First-principles data

In<sub>2</sub>PbS<sub>4</sub> [Pnma], (100) surface plane, outermost layer S, subsurface In
functional: r2SCAN meta-GGA
displacement of surface sulfur atoms away from the middle of the slab: 0.30 Å

ZnIn2S4 [R3m]
functional: r²SCAN+rVV10
lattice strain on going from bulk to free-standing monolayer: 0.0 %
interlayer spacing in the crystal: 12.22 Å
minimum interatomic separation between neighbouring layers: 3.38 Å

PbZrO3 [Pbam]
functional: r2SCAN meta-GGA
cell volume per atom: 14.4 Å³/atom
experiment: volume = 14.27 Å³/atom (100 K, diffraction)

TaAlO<sub>4</sub> [C2/m], silicon dopant on an aluminum site (SiAl)
functional: r²SCAN with HSE06 band edges
remark: further charges may be stable
(0/+1) charge transition level above the VBM: 4.97 eV
(0/+1) charge transition level below the CBM: 0.77 eV